Computed values

Ga7AlP4As4 (P3m1) | GFN1-xTB (tight binding) | elastic stiffness coefficient c44: 27.45 GPa | Voigt-Reuss-Hill Poisson ratio ν_VRH: 0.274 | Vickers hardness predicted by an empirical model: 5.104 GPa
IrSF (P3m1) | r2SCAN+D3(BJ) | E_form: -1.01 eV atom⁻¹
Sr2Ag2Zn (C2/m) | MACE-MPA-0 (machine-learned potential) | volume: 27.9 A^3/atom
(100) HfZr2Ga2 surface (P4/mbm), 7.2 Å film | r2SCAN | surface energy σ: 2.22 J/m²
HfAuAl (P-6m2), (11-20) surface, 8.8 Å film | PBEsol | calculated band gap: 0.00 eV
In2GaTe2Se (I4mm), neutral vacancy on the gallium sublattice, 30-atom cell | r2SCAN | average outward breathing displacement of the defect's nearest neighbours: 0.056 Å | maximum atomic displacement in the host lattice: 0.157 Å
Co3Pd2CuSe8 (R3m), neutral Cu-on-Pd antisite (4-fold site), 28-atom cell | r2SCAN | DOS within ~0.4 eV of EF: 0.354 states/eV per atom
HfCoSi (Pnma), Pd substituting for Co, 1 in 8 | r2SCAN | substitution energy: -0.17 eV
CaMg5Pt6 (Cmmm), lead atom occupying a magnesium lattice site (site 2 of 3), 1 in 15 | PBEsol | substitution energy: 1.38 eV
V4NiGa (Cmmm), (010) surface, 12.4 Å film | PBEsol+DMFT | largest persistent d-electron local moment in the paramagnet: 0.671 μ_B | max. instantaneous d moment: 2.099 μ_B | QP mass enhancement: 1.522
AlIn3P4 (Cmce) | HSE06 | calculated band gap: 0.00 eV [experiment: AlIn3P4 (alloy, P63mc): band gap = 2.05 eV (nanostructure, 300 K, cathodoluminescence)]
SnSi3 (P3m1), Ge substituting for Si (site 3 of 9), 1 in 27 | LDA (remark: doubtful: it includes the strain energy of another functional's geometry) | substitution energy: -0.06 eV